{"compound": "trigonal Co2BeSi2", "space_group": "P-3m1, #164", "method": "r2SCAN meta-GGA", "net magnetization [μB/atom]": 0.0}
{"compound": "tetragonal FrIF", "space_group": "I4/mmm, #139", "method": "r2SCAN meta-GGA", "D_calc [g/cm³]": 5.62, "decomposition energy ΔE_d (compound minus competing phases) [meV per atom]": 5}
{"compound": "alpha-mercurous molybdate", "space_group": "C2/c, #15", "method": "r2SCAN+U", "formation energy per atom [eV/atom]": -1.3}
{"compound": "tetragonal Mn2Co4GaAl", "space_group": "P4/mmm, #123", "method": "r2SCAN meta-GGA", "V/N [Å³/atom]": 11}
{"compound": "rhombohedral rhodium oxyhydroxide", "space_group": "R3m, #160", "method": "HSE06 hybrid DFT", "calculated electronic band gap [eV]": 3.1}
{"compound": "PdPS", "space_group": "Cmc21", "method": "r2SCAN meta-GGA", "calculated electronic band gap [eV]": 0.8, "measured": "PdPS (Pbcn): band gap 1.4 eV (single crystal, 300 to 450 K, thermal gap, twice the activation energy, resistivity vs temperature)"}
{"compound": "rhombohedral Li3BaF5", "space_group": "R3m, #160", "method": "r2SCAN meta-GGA", "shear modulus G [GPa]": 26, "elastic modulus (E) [GPa]": 69}
{"compound": "LuVF6", "space_group": "Imma", "method": "r2SCAN+U", "D_calc [g/cm³]": 3.43, "decomposition energy ΔE_d (compound minus competing phases) [meV per atom]": 65}
{"compound": "ZrCuB", "space_group": "Pmmm", "method": "r2SCAN meta-GGA", "formation energy per atom [eV/atom]": -0.5}
{"compound": "trigonal CuTiSbTe2", "space_group": "P-3m1, #164", "method": "r2SCAN meta-GGA", "formation energy per atom [eV/atom]": -0.4}
{"compound": "orthorhombic lithium magnesium orthosilicate", "space_group": "Pmn2_1, #31", "method": "r2SCAN meta-GGA", "V/N [Å³/atom]": 10, "measured": "Li2MgSiO4 (P21/c): volume 10.51 Å³/atom (diffraction)"}
{"compound": "Ca2ThSe6", "space_group": "I41/amd", "system": "no spin", "method": "r2SCAN+rVV10", "V/N [Å³/atom]": 26}
{"compound": "tetragonal NaCuO", "space_group": "P4/mmm, #123", "method": "HSE06 hybrid DFT", "Heyd–Scuseria–Ernzerhof (HSE06) bulk modulus B [GPa]": 63, "shear modulus (HSE06) [GPa]": 37, "HSE06 Young's modulus [GPa]": 92}
{"compound": "monoclinic Rb2ThO3", "space_group": "C2/m, #12", "method": "DFT (PBE)", "V/N [Å³/atom]": 21}
{"compound": "CuGaO(PO4)", "space_group": "C2/m", "method": "r2SCAN meta-GGA", "calculated electronic band gap [eV]": 1.6}
{"compound": "tetragonal hafnium orthosilicate", "space_group": "I4_1/amd, #141", "system": "temperature: 1200", "method": "PET-MAD corrected by r2SCAN, by classical dynamics", "mean linear thermal expansion coefficient from 300 to 1200 K by molecular dynamics with a DFT-corrected potential [10⁻⁶/K]": 5.3}
{"compound": "Tl2GeBr6", "space_group": "Fm-3m", "method": "rev-vdW-DF2", "V/N [Å³/atom]": 30}
{"compound": "trigonal MnCo2P2", "space_group": "P-3m1, #164", "method": "the learned potential PET-OMATPES, at its own relaxed structure and not DFT's", "V_0 (MLIP-relaxed structure) [Å³/atom]": 12.85, "formation energy from a machine learning potential at its own optimized geometries [eV/atom]": -0.494, "ML-potential decomposition energy (negative if stable, all structures relaxed with the same potential) [meV per atom]": 123}
{"compound": "BaTiTeO6", "space_group": "P312", "method": "DFT (PBE)", "formation energy per atom [eV/atom]": -2.2}
{"compound": "orthorhombic Cd2PtO4", "space_group": "Pbam, #55", "method": "HSE06 hybrid DFT", "V/N [Å³/atom]": 12}
{"compound": "gamma-manganese(II) sulfide", "method": "r2SCAN meta-GGA", "calculated E_g (direct) [eV]": 2.53}
{"compound": "rhombohedral KAgBi2Se4", "space_group": "R-3m, #166", "method": "r2SCAN meta-GGA", "V/N [Å³/atom]": 28}
{"compound": "orthorhombic LiNb2N4", "space_group": "Pmm2, #25", "method": "r2SCAN meta-GGA", "net magnetization [μB/atom]": 0.1}
{"compound": "O3-NaTiO2", "method": "r2SCAN+rVV10", "formation energy per atom [eV/atom]": -2.8}
{"compound": "monoclinic K3TlO3", "space_group": "P2_1/c, #14", "method": "r2SCAN meta-GGA", "calculated E_g (direct) [eV]": 1.89}
{"compound": "1T-titanium diselenide", "method": "r2SCAN+rVV10", "D_calc [g/cm³]": 5.17, "decomposition energy ΔE_d (compound minus competing phases) [meV per atom]": -40, "atomisation energy per atom [eV/atom]": 4.74, "total density of states (TDOS) at E_F [per eV per atom]": 0.18, "measured": "density 5.26 g/cm³ (hexagonal), cohesive energy 4.49 eV per atom (heats of formation)"}
{"compound": "trigonal Rb2AgFeCl6", "space_group": "P-3m1, #164", "method": "r2SCAN+U+rVV10", "net magnetization [μB/atom]": 0.0}
{"compound": "monoclinic gadolinium disulfide", "space_group": "P2_1/c, #14", "method": "DFT (PBE)", "formation energy per atom [eV/atom]": -1.8}
{"compound": "Mn2AlB2 MAB phase", "space_group": "Cmmm", "method": "DFT (PBE)", "formation energy per atom [eV/atom]": -0.5}
{"compound": "triclinic Pb2SnC12F6", "space_group": "P1, #1", "method": "r2SCAN+rVV10", "calculated electronic band gap [eV]": 0.0}
{"compound": "monoclinic CaBiO2Cl", "space_group": "P2_1/m, #11", "method": "HSE06 hybrid DFT", "net magnetization [μB/atom]": 0.0}
{"compound": "monoclinic PdBrF", "space_group": "P2_1, #4", "method": "r2SCAN+rVV10", "D_calc [g/cm³]": 5.75, "decomposition energy ΔE_d (compound minus competing phases) [meV per atom]": 42, "atomisation energy per atom [eV/atom]": 3.14}